Simulation summary

We ran PBEsol on trigonal Fe2SrO6 (space group P-31m) (remark: not the ground state) and found that its volume is 12.2 Å³/atom.
We ran r2SCAN on tetragonal BeMg3N2O (space group P4/mmm) and found that its volume is 10.2 Å³/atom.
When monoclinic ZnMgCdTe3 (space group Cc) is calculated with PBEsol, the volume is 31.7 Å³/atom.
Measurements on unstrained AlN (P63mc) find a volume of 10.43 Å³/atom (diffraction). When rock-salt AlN (under biaxial strain of -1% in the (111) plane) is calculated with N12, the volume is 7.9 Å³/atom.
When trigonal WTa2SiC4 (space group P3m1) (under biaxial strain of +0.8% in the (0001) plane) is calculated with LDA, the volume is 12.7 Å³/atom.
We ran HSE12s on orthorhombic Hg3Cd2S3Se2 (space group Imm2) (under biaxial strain of -1.2% in the (001) plane) and found that its volume is 26.8 Å³/atom.
We ran r2SCAN on tetragonal Al5Rh4Ru (space group P4/m) and found that its volume is 13.2 Å³/atom.
When tetragonal NiRh5 (space group P4/mmm) (uniaxial strain ε = +2% along [001]) is calculated with r2SCAN-L, the volume is 13.6 Å³/atom.